{"formula": "Al4PAsSb2", "sg": "Amm2", "xc": "DFT-LDA", "hole effective mass (harmonic mean over directions) [m0]": 0.214, "shear modulus (VRH average) [GPa]": 38.04, "isotropic Young's modulus in the Voigt–Reuss–Hill (VRH) scheme [GPa]": 95.94, "highest zone-center phonon frequency of the computed cell [cm^-1]": 380.1, "ν (Hill average)": 0.261, "empirically predicted hardness HV [GPa]": 5.744}
{"formula": "BaZnO2", "sg": "Cmcm", "case": "at 10 GPa", "xc": "rigid-ion Morse (force field)", "volume per atom [A^3/atom]": 14, "experiment": "BaZnO2 (P3121) at ambient pressure: volume 16.84 Å³/atom (diffraction)"}
{"formula": "ZrTaSn", "sg": "P4/nmm", "xc": "vdW-DF3-opt2", "D(E) averaged from about 0.2 eV below to about 0.2 eV above EF [states/eV per atom]": 0.517}
{"formula": "Sn2PbGeSe8", "sg": "P2/m", "xc": "rVV10", "formation enthalpy [eV per atom]": -0.2}
{"formula": "YSbOS2", "sg": "P4/nmm", "case": "on the lattice of BiSbOS2", "xc": "HSE06+D3(BJ)", "computed minimum direct band gap [eV]": 0.239}
{"formula": "YRh", "sg": "P63/mmc", "xc": "HSE03", "computed band gap Eg [eV]": 0.0}
{"formula": "SnGe7C2", "sg": "I-4m2", "case": "+1% biaxial strain in the (100) plane", "xc": "GFN1-xTB (tight binding)", "D(E) averaged from about 0.2 eV below to about 0.2 eV above EF [states/eV per atom]": 0.190, "E_strain [meV atom⁻¹]": 0.343, "mean in-plane stress σ∥ (positive = tensile) [GPa]": 0.678}
{"formula": "Ga2Se2Te", "sg": "I41md", "case": "-3% biaxial strain in the (110) plane", "xc": "TPSS", "volume per atom [A^3/atom]": 29, "experiment": "unstrained Ga2Se2Te (I41md): volume 28.26 Å³/atom (diffraction)"}
{"formula": "CaWO4", "sg": "I41/amd", "xc": "DFT (r2SCAN)", "formation enthalpy [eV per atom]": -2.8, "experiment": "CaWO4 (I41/a): formation enthalpy -1645.2 kJ/mol, or -2.8418 eV/atom (single crystal, 298 K)"}
{"formula": "Rb2NaNbSe4", "sg": "I-42m", "xc": "DFT (r2SCAN)", "volume per atom [A^3/atom]": 32}
{"formula": "NbWSeTe3", "sg": "P3m1", "xc": "r²SCAN-L", "D(E) averaged from about 0.2 eV below to about 0.2 eV above EF [states/eV per atom]": 0.613}
{"formula": "Pt4Si", "sg": "I4/m", "xc": "TM", "D(E) averaged from about 0.2 eV below to about 0.2 eV above EF [states/eV per atom]": 0.841}
{"formula": "La3AuZn2", "sg": "P4/mmm", "xc": "r²SCAN+D3(BJ)-ATM", "D(E) averaged from about 0.2 eV below to about 0.2 eV above EF [states/eV per atom]": 0.903}
{"formula": "RbNaCa2P2", "sg": "P4mm", "xc": "DFT (r2SCAN)", "orientationally averaged electronic relative permittivity εr,∞": 5.349, "long-wavelength index of refraction (isotropic average)": 2.313}
{"formula": "Zr3Si4C7", "sg": "R3m", "xc": "MACE-MPA-0 (machine-learned potential)", "formation enthalpy [eV per atom]": 0.0}
{"formula": "LiIO3", "sg": "P63", "case": "+1.6% biaxial strain in the (0001) plane, other dimensions held", "xc": "PET-OMAD-S+D3(BJ) (machine-learned potential)", "lowest Γ-point phonon frequency excluding acoustic modes (imaginary reported as negative) [cm^-1]": 130.7}
{"formula": "SrCO3", "sg": "R3m", "case": "-0.75% uniaxial strain along [0001]", "xc": "hybrid DFT (HSE06)", "lattice constant a [Å]": 5.144, "lattice parameter c [Å]": 8.553, "density [g/cm3]": 3.752, "mean distance to the closest neighbouring atom [Å]": 1.538, "minimum first-shell distance around Sr [Å]": 2.553, "first-shell Sr bond distance (max.) [Å]": 2.744, "experiment": "unstrained SrCO3 (strontianite, Pnma): density 3.78 g/cm³ (from specific gravity)"}
{"formula": "Hf2MoPt", "sg": "Fm-3m", "xc": "SCAN", "D(E) averaged from about 0.2 eV below to about 0.2 eV above EF [states/eV per atom]": 0.315, "mean Fermi velocity ⟨vF⟩ [10⁵ m/s]": 4.145}
{"formula": "Hf2V3Ni", "sg": "R-3m", "case": "on the lattice of Ta2V3Ni", "xc": "hybrid DFT (HSE06)", "computed band gap Eg [eV]": 0.0}
{"formula": "Pb4CdSTe4", "sg": "R3m", "case": "+3.6% shear strain between [11-20] and [1-100]", "xc": "r²SCAN+rVV10", "E_strain [meV atom⁻¹]": 2.383, "τ [GPa]": 0.680}
{"formula": "La3GeS2", "sg": "Immm", "xc": "r²SCAN+SOC", "computed band gap Eg [eV]": 0.0}
{"formula": "chalcopyrite ZnSnP2", "sg": "I-42d", "xc": "DFT (PBEsol)", "lowest Γ-point phonon frequency excluding acoustic modes (imaginary reported as negative) [cm^-1]": 79.62, "mean phonon thermal conductivity κph at a temperature of 300 K [W/m·K]": 38.97, "lattice thermal conductivity perpendicular to the c axis at 300 K [W/m·K]": 38.12, "κph ∥ c at 300 K [W/m·K]": 40.67, "directionally averaged lattice thermal conductivity at 300 K without isotope scattering [W/m·K]": 44.94, "experiment": "thermal conductivity 4.2 W/(m K) (polycrystal, 300 K, flash thermal diffusivity)"}
{"formula": "ScIrGa", "sg": "P-6m2", "xc": "hybrid DFT (HSE06)", "computed band gap Eg [eV]": 0.0}
{"formula": "NaLi2O9", "sg": "Imm2", "xc": "LAK", "remark": "doubtful: it includes the strain energy of another functional's geometry", "formation enthalpy [eV per atom]": -0.7}
{"formula": "Hf2NbVN2", "sg": "Pm", "xc": "DFT (PBEsol)", "ρ(300 K) [μΩ-cm]": 46}
{"formula": "ZrNb3C2N2", "sg": "P3m1", "xc": "DFT (r2SCAN)", "D(E) averaged from about 0.2 eV below to about 0.2 eV above EF [states/eV per atom]": 0.585}
{"formula": "In4GaPAs4", "sg": "R3m", "xc": "DFT (PBEsol)", "formation enthalpy [eV per atom]": -0.2}
{"formula": "AlB2-type ZrB2", "case": "+4.5% shear strain between [11-20] and [1-100]", "xc": "MACE-MPA-0 (machine-learned potential)", "lowest Γ-point phonon frequency excluding acoustic modes (imaginary reported as negative) [cm^-1]": 396.4}
{"formula": "Ba2Sc2P2O", "sg": "I4/mmm", "xc": "DFT (PBEsol)", "K0 [GPa]": 31}
{"formula": "MgScRh", "sg": "P-62m", "xc": "DFT (r2SCAN)", "formation enthalpy [eV per atom]": -0.6}
{"formula": "Cu2CdSnS2Se2", "sg": "Fmm2", "xc": "DFT (r2SCAN)", "volume per atom [A^3/atom]": 23}
{"formula": "CrMn2Ni", "sg": "Fm-3m", "case": "+1.2% biaxial strain in the (001) plane", "xc": "DFT (PBEsol)", "remark": "doubtful", "density [g/cm3]": 8.087, "mean distance to the closest neighbouring atom [Å]": 2.451, "minimum first-shell distance around Mn [Å]": 2.451, "first-shell Mn bond distance (max.) [Å]": 2.451, "strain perpendicular to the (001) plane [%]": -1.683}